MgZnO2 (space group Cmmm)
functional: rigid-ion Morse (force field)
volume per atom: 12 Å3/atom

orthorhombic Cu2GeSe3 (space group Imm2)
functional: PET-MAD-S 1.6 (machine-learned potential)
volume per atom: 22 Å3/atom
observed: Cu2GeSe3 (Cc): volume 21.48 Å³/atom (293 K, diffraction)

CdZnTe2 (space group Cm)
functional: PBEsol
volume per atom: 31 Å3/atom

MgZn3O4 (space group Pm)
functional: MACE-MPA-0 (machine-learned potential)
volume per atom: 12 Å3/atom